Within RS-DDH, Sr2OPo in P4/nmm is found to have a computed smallest direct gap of 2.959 eV.
GaN (gallium(III) nitride) in Cmc2_1, No. 36 was studied in PBEsol, where its computed band gap equals 1.90 eV. Experiment gives GaN (P63mc) a band gap of 3.34 eV.
RbKLi2Te2 in P4mm was studied in r2SCAN, where its mean electron mass equals 0.27 electron masses.
Within AM05+SOC, 1T-titanium diselenide is found to have a density of states within about 0.2 eV of the Fermi level of 0.335 states/eV per atom.
MnCo2Bi in Immm, No. 71 was studied in MACE-MPA-0 (machine-learned potential), where its volume equals 14.6 Å³ per atom.
MnRhPtAl in F-43m, No. 216 (lattice parameters set to MnCoPtAl values) was studied in r2SCAN, where its net moment equals 1.23 μB per atom.
Within r2SCAN, Ga3Al3P2Sb4 in P3m1, No. 156 (+1.5% uniaxial deformation along [11-20]) is found to have a volume of 26.3 Å³ per atom.
Within HSE06, Na2Li2CaP2 in R-3m, No. 166 (remark: doubtful) is found to have a hole mass (harmonic mean over directions) of 0.426 m_e.
Within TPSSh, Ga2Al2Bi3Sb in C2, No. 5 (remark: doubtful: the k-mesh, or the interpolation on it, may be too coarse) is found to have a computed band gap of 0.18 eV.
Within PET-OMat-S (machine-learned potential), L10 MnPd in P4/mmm (+0.5% biaxial strain in the (001) plane) (remark: doubtful: it relaxed to a cell whose proportions differ from the given one's by over 8%) is found to have a volume of 15.2 Å³ per atom. Experiment gives unstrained MnPd (P4/mmm) a volume of 14.84 Å³/atom (diffraction).
Within r2SCAN, ScMnFe3Co in R3m is found to have a density of 6.625 g/cm³, a mean distance to the nearest neighbour of 2.556 Å, a lattice constant a of 4.901 Å, a lattice constant c of 11.80 Å, a mean distance from Fe to its 6 nearest neighbours of 2.441 Å and a mean distance from Co to its 6 nearest neighbours of 2.422 Å.
FeCo2Sn4 in I4/mmm was studied in MACE-MPA-0 (machine-learned potential) (remark: without LO-TO splitting), where its top optical phonon equals 196 cm⁻¹.
Within N12, B2NP in P3m1 (+3% biaxial strain in the (10-10) plane) is found to have a lowest optical phonon at the zone centre (negative if imaginary) of 290.4 cm⁻¹.
Within HSE06, Rb2Zn2AsSb in P-6m2, No. 187 (lattice parameters set to K2Zn2AsSb values) is found to have a computed smallest direct gap of 0.465 eV.
Within PBEsol, Hf3ZrGe4Sb4 in I4mm, No. 107 is found to have a volume of 20.3 Å³ per atom.
Y2PdTe in R3m, No. 160 was studied in HSE06, where its volume equals 27.3 Å³ per atom.